Calculations on CsTlPb2F6 [No. 146] ((0001)-plane biaxial strain: -1%) with DFT (PBE) yield a lattice strain Δd/d0 of the (0001) planes of 1.517 %.

Calculations on TiMnGe [No. 46] with DFT (PBE) yield a maximum atom-resolved spin moment of 2.200 μ_B.

Calculations on a nanosheet of WCrO6 (in the WMoO6 lattice) with SevenNet-0 (machine-learned potential) (remark: without LO-TO splitting) yield a highest Γ-point phonon frequency of 1022 cm⁻¹.

With DFT (LDA), we obtain for Mg2Cd4S3Se3 [No. 156] (P = 8 GPa) a harmonic mean of the directional hole effective masses of 0.368 mₑ.

With MACE-MPA-0+D3(BJ) (machine-learned potential), we obtain for ordered WSe0.5Te1.5 [No. 156] (P = 2 GPa) a volume of 23 Å³ per atom.

Calculations on CoCu [No. 194] ((0001)-plane biaxial strain: +1.5%) with DFT (PBEsol) yield a length of lattice vector a of 2.500 Å, a cell length c of 8.262 Å, a density of 9.098 g/cc, a mean distance to the closest neighbouring atom of 2.500 Å, a d_min(Cu–first shell) of 2.500 Å and a longest Cu–X distance (X = first-shell neighbor) of 2.520 Å.

Calculations on beta-tin Ge [No. 141] with DFT (PBE) yield an isotropic aggregate VS of 2.349 km/s and a Debye temperature derived from elastic moduli of 288.2 K. Experiment gives Ge (Fd-3m) a transverse speed of sound of 3.1 km/s (293 K) and a Debye temperature of 374 K (pure).

With hybrid DFT (HSE06), we obtain for c-BN a calculated E_gap of 5.9 eV. When BN (F-43m) is measured, the band gap is 6.4 eV (cubic).

Calculations on PtPdNi2 [No. 160] with EAM (force field) yield an elastic stiffness c44 of 52.79 GPa, a VRH Poisson's ratio of 0.359, a longitudinal sound velocity vl (polycrystalline) of 4.445 km/s, an isotropic aggregate VS of 2.084 km/s and a Debye temperature derived from elastic moduli of 297.1 K.

Calculations on face-centered tetragonal In with DFT (PBEsol) yield a DOS within ~0.2 eV of EF of 0.469 states/eV per atom, an avg. Fermi velocity vF of 14.33 10⁵ m/s, a direction-averaged ωp of 10.05 eV, a basal-plane Drude plasma energy ħω_p of 10.14 eV, a free-carrier plasma energy in the c direction of 9.871 eV and a direction-averaged resistivity scaling figure of merit (ρ0λ) of 7.503 10⁻¹⁶ Ω m². As measured, it has a plasma energy of 10.9 eV (unrestricted Drude plus two-Lorentz fit).

With DFT (PBEsol), we obtain for Zr2GeSiO8 [No. 82] (uniaxial strain ε = -1.2% along [001]) a volume of 10 Å³ per atom.

With DFT (PBEsol), we obtain for Ru ((10-10)-plane biaxial strain: -1.5%) a DOS within ~0.2 eV of EF of 0.761 states/eV per atom, an avg. Fermi velocity vF of 6.765 10⁵ m/s, an energy difference ΔE with respect to the unstrained lattice of 15.05 meV per atom and an average in-plane stress (tensile positive) of -12.06 GPa.

Calculations on Al8AsPSb6 [Amm2] with DFT (LDA) yield a calculated minimum direct band gap of 0.721 eV.

Calculations on Na5Cl4Br [I4/mmm] with DFT (r2SCAN) (remark: doubtful) yield a harmonic mean of the directional hole effective masses of 1.605 mₑ.

With DFT (PBEsol), we obtain for c-ZrO2 an electron effective mass m* of 0.78 mₑ.

With MACE-MPA-0 (machine-learned potential), we obtain for PdNi3Ge2Si2 [No. 6] a lowest zone-center optical phonon frequency (negative if imaginary) of 103.9 cm⁻¹.